Simulation summary

Compound; Symmetry; System; Theory; Remark; Result; experiment
CsAgF6; R-3, #148; -; DFT-HSE06; -; calculated smallest direct gap 3.970 eV; -
magnesium metagermanate (MgGeO3); R3, #146; biaxially strained by -2.4% in the (0001) plane; DFT-HSE06; -; "calculated smallest direct gap 4.929 eV; energy relative to the unstrained cell 16.88 meV/atom; mean in-plane stress, positive in tension -11.86 GPa"; unstrained MgGeO3 (Pbca): optical gap = 5.68 eV (polycrystal, 295 K, diffuse reflectance)
Li7NbO6; R3, #146; -; DFT-r2SCAN; -; calculated smallest direct gap 4.500 eV; -
Hg3GeO4; P1, #1; -; r2SCANh; -; calculated smallest direct gap 3.202 eV; -
ordered Sc0.4In0.4Ga0.2N; R-3m, #166; -; MS0; -; calculated smallest direct gap 1.979 eV; -
Rb4HfTe4; I-42m, #121; -; LC-ωPBE; -; calculated smallest direct gap 7.344 eV; -
C6H8N2O2; P2_1/c, #14; at 3 GPa; vdW-DF-cx; -; calculated smallest direct gap 2.164 eV; -
wurtzite zinc monoselenide; -; uniaxial strain ε = -3% along [11-20]; r2SCANh; -; calculated smallest direct gap 2.341 eV; unstrained ZnSe (wurtzite, P63mc): band gap = 2.8 eV
Bi3S3O2; I4/mmm, #139; at 1 GPa; GW (G0W0@HSE06); -; calculated smallest direct gap 0.922 eV; -
Ag4WO5; I4/m, #87; biaxially strained by +2% in the (001) plane; DFT-HSE06; -; calculated smallest direct gap 0.997 eV; -
ordered GaTe0.25S0.75; Pm, #6; shear strain of +3.38% between the [100] and [010] directions; LC-ωPBE; -; calculated smallest direct gap 6.667 eV; -
C6F4S4; P2_1/c, #14; -; HSE06+D3(BJ); -; "calculated smallest direct gap 1.840 eV; hole mass (harmonic mean over directions) 1.987 m_e"; -
Au3NO3Se; R3c, #161; -; DFT-r2SCAN; -; calculated smallest direct gap 0.828 eV; -
HfTi2Pd4Sb4; Ama2, #40; -; DFT-HSE06; -; calculated smallest direct gap 0.980 eV; -
ordered PtS0.2Se1.6Te0.2; P3m1, #156; -; MN12-SX; doubtful; calculated smallest direct gap 0.971 eV; -
ordered Mg0.5Zn0.5GaAlO4; Imm2, #44; -; r2SCAN+D4; -; calculated smallest direct gap 4.354 eV; -
ordered In0.8Al0.2P0.8Sb0.2; Imm2, #44; at 1 GPa; DFT-r2SCAN; -; calculated smallest direct gap 0.765 eV; -
ordered AcLa2O4I0.5Br0.5; I4/mmm, #139; -; r2SCAN+rVV10; -; calculated smallest direct gap 3.267 eV; -
In4GaAlAs6; Cm, #8; biaxially strained by +1.6% in the (001) plane; r2SCAN+D3(BJ); -; calculated smallest direct gap 0.210 eV; -
AuAgCl6; P312; -; DFT-HSE06; -; calculated smallest direct gap 1.358 eV; -
ZnAl2ZrN4; Pm, #6; -; DFT-r2SCAN; -; calculated smallest direct gap 2.955 eV; -
SrCa3O4; Pm-3m; -; DFT-r2SCAN; -; calculated smallest direct gap 3.890 eV; -
C28H16N2; C2/c, #15; at 3 GPa; DD-RSH-CAM; -; calculated smallest direct gap 2.960 eV; -
Ca2Ti2S3O3; Fmm2, #42; -; DFT-HSE06; -; calculated smallest direct gap 1.341 eV; -